Calculated properties

With SCAN, we obtain for a neutral In vacancy in InLi in Pm$\bar{3}$m (32-atom supercell) a density of states within about 0.4 eV of the Fermi level of 0.306 states/eV per atom.
With DFT (PBE), we obtain for the (010) facet of Al$_{3}$Cu in R$\bar{3}$m (t$_{film}$ = 8.4 Å) (remark: doubtful) a density of states within about 0.2 eV of the Fermi level of 0.347 states/eV per atom.
Calculations on Mo$_{2}$W$_{3}$ in C2/m with PW91 yield a density of states within about 0.2 eV of the Fermi level of 0.522 states/eV per atom.
Calculations on a neutral Co-on-Mn antisite in MnCo$_{2}$Ti in Fm$\bar{3}$m (32-atom supercell) with DFT-LDA yield a mean outward shift of the defect site's first shell of neighbours of 0.031 Å and a largest shift of a host atom of 0.055 Å.
With revPBE, we obtain for the (11-20) surface of SnSi5 in P3m1 (7.9 Å film, hydrogen-capped) an electron affinity of 3.37 eV.
Calculations on MnLiKO$_{2}$ in C2/m with AM05 yield a largest spin moment on one atom of 4.195 μB.
Calculations on the (010) facet of Pt2Mo-type Ni$_{2}$V (t$_{film}$ = 8.8 Å) with DFT (PBEsol) yield a surface energy of 3.24 J/m².
With DFT (PBEsol), we obtain for CrF$_{3}$ in R$\bar{3}$c a volume of 11.6 Å³ per atom.
Calculations on Cd incorporated on the Mg sublattice (site 2 of 2) in SnAlMg$_{6}$ in P$\bar{6}$m2 (on 1 of 18 sublattice sites) with DFT-LDA (remark: doubtful: it includes the strain energy of another functional's geometry) yield a substitution energy of 0.05 eV.
With DFT-LDA, we obtain for the (010) facet of ZnHg$_{2}$Te$_{3}$ in Imm2 (t$_{film}$ = 13.3 Å) a surface energy of 0.27 J/m².
Calculations on PtTe in R-3m with DFT (PBEsol) yield a density of states within about 0.4 eV of the Fermi level of 0.453 states/eV per atom.
Calculations on the (001) facet of rutile GeO$_{2}$ (t$_{film}$ = 5.8 Å) with DFT (PBE) yield an electron affinity of 5.90 eV.
Calculations on a neutral Sr vacancy in MoHfSrO$_{6}$ in F$\bar{4}$3m (36-atom supercell) with DFT (PBE) yield a largest spin moment on one atom of 0.119 μB.
With DFT-LDA, we obtain for the (010) surface of BiSeI in Pnma (6.3 Å film) a theoretical band gap of 1.13 eV. Experimentally, bulk BiSeI (Pnma) has a band gap of 1.29 eV (powder, diffuse reflectance).
Calculations on the (11-20) surface of MgZnPI in P3m1 (8.5 Å film) with r2SCAN meta-GGA yield an ionization potential of 5.78 eV.
With r2SCAN meta-GGA, we obtain for the (010) facet of MnP-type CrP in Pnma (t$_{film}$ = 4.5 Å) (remark: doubtful) a surface energy of 2.18 J/m².